| Formula | Symmetry | Functional | ΔHf [eV per atom] | lab value |
|---|---|---|---|---|
| CsCdBr3 | Cmcm | HSEsol | -1.3 | CsCdBr3 (P63/mmc): formation enthalpy = -1.54 eV/atom (powder, 298.1 K, solution calorimetry) |